Simulation summary

Cu₂CaO₄ [I4₁/a, tetragonal]
functional: r2SCAN+U
cell volume per atom: 10.9 Å3/atom

Sn₃Zn₄CdHg₃PbO₁₆ [P1, triclinic]
functional: r2SCAN meta-GGA
cell volume per atom: 13.2 Å3/atom

GaZn₂Tb₃ [P3̄m1, trigonal]
functional: r2SCAN meta-GGA
cell volume per atom: 22.7 Å3/atom

AlCo₄Fe₅ [P4/nmm, tetragonal]
functional: r2SCAN meta-GGA
cell volume per atom: 11.5 Å3/atom

Be₃PtHf₂ [P6₃/mmc, hexagonal]
functional: DFT (PBEsol)
cell volume per atom: 13.5 Å3/atom

HfGa₅AcLa₄SrO₁₈ [P1, triclinic], ISPIN = 1
functional: r2SCAN meta-GGA
cell volume per atom: 12.2 Å3/atom

Mg4As2O9 [P-3c1]
functional: r2SCAN meta-GGA
cell volume per atom: 9.8 Å3/atom

Hf₂ZnCaO₆ [R3̄, rhombohedral]
functional: r2SCAN meta-GGA
cell volume per atom: 12.5 Å3/atom

Hf3InB4 [P-6m2]
functional: r2SCAN meta-GGA
cell volume per atom: 12.9 Å3/atom

ThBaN₂ [P6₃/mmc, hexagonal]
functional: r2SCAN meta-GGA
cell volume per atom: 19.6 Å3/atom

Al₅Zn₄Mg₆Na₅S₂₀ [Cm, monoclinic]
functional: r2SCAN meta-GGA
cell volume per atom: 20.0 Å3/atom

ZrSc₃O [P4/mmm, tetragonal]
functional: r2SCAN meta-GGA
cell volume per atom: 18.9 Å3/atom

AlFe₁₀Mn₄B₄ [P4̄m2, tetragonal]
functional: r2SCAN meta-GGA
cell volume per atom: 10.4 Å3/atom

GaBiGe₆O₁₆ [Pmmn, orthorhombic]
functional: r2SCAN meta-GGA
cell volume per atom: 9.9 Å3/atom

Sc₂NbMoC₃H [R3m, rhombohedral]
functional: r2SCAN meta-GGA
cell volume per atom: 11.4 Å3/atom

KTaO3 [R-3]
functional: r2SCAN meta-GGA
cell volume per atom: 15.2 Å3/atom
expt.: KTaO3 (Pm-3m): volume = 12.69 Å³/atom (298 K, diffraction)